Simulation summary

1. sodium palladium oxide (Na4Pd2O) (P4/nmm), (111) surface: DFT-r2SCAN surface energy per unit area 0.5 J/m²
2. AlGe2Si2As (P3m1): r2SCAN with spin-orbit coupling bandgap computed using r2SCAN with SOC 0.12 eV
3. BaSrY2Al2Ti2O12 (Cm): DFT-r2SCAN cell volume per atom 11 Å^3/atom
4. intermetallic Ba3Bi4 (Fdd2), temperature: 300, bands: hse06, carriers: holes, doping: 19: AMSET without the carriers' screening of phonons (r2SCAN's bands fitted to HSE06's, with spin-orbit coupling) AMSET-predicted Seebeck coefficient α at n_h = 10¹⁹ cm⁻³ and T = 300 K 344 uV/K, p-type PF_max (AMSET, 300 K) 14.9 μW/(cm K²), doping-optimised p-type AMSET power factor along the most favourable axis at 300 K 26.9 μW/(cm K²), best-to-worst-axis S²σ ratio at 300 K from AMSET, at the hole concentration that maximises the best-axis S²σ 16.5, maximum p-type thermoelectric figure of merit at 300 K (assumed κ_L) 0.34
5. B19 WIr (Pmma), gap: HSE06: an index that was given by hand (remark: with an index that was given by hand) best focus (BF) difference between two pitches on the photomask 5.6 nm, absorber thickness for OD = 3 at λ = 193 nm 47 nm, dense-line contrast of the mask 96.2 %, n (film, λ = 193 nm) 2.20, film extinction coefficient at 193 nm 2.20
6. intermetallic TiPdPb (I-4c2): DFT-r2SCAN total magnetic moment per atom 0.0 Bohr magnetons per atom
7. K8Ni3H12Br2 (Pm-3m): DFT-HSE06 theoretical E_gap 3.6 eV
8. cobalt nickel silicide (CoNi3Si8) (C2/m): DFT-r2SCAN energy above the lowest-energy combination of other phases 1 meV atom⁻¹, DOS at the Fermi level 0.11 per eV per atom
9. LuPO4 (P6222): DFT-HSE06 theoretical E_gap 7.2 eV; vs expt.: LuPO4 (I41/amd): optical gap 8.6 eV (host exciton creation energy)
10. hexagonal ZnIn2S4 (P-3m1): r2SCAN+rVV10 theoretical E_gap 0.5 eV; vs expt.: ZnIn2S4 (hexagonal, P63mc): band gap 2.4 eV (powder, UV-vis diffuse reflectance)
11. Bi4(O2)F10 (1-10) (P-1): r2SCAN+rVV10 surface energy per unit area 0.6 J/m²
12. Mg5In2Ga (I4/mcm), (301) surface: DFT-r2SCAN electron work function 3.8 eV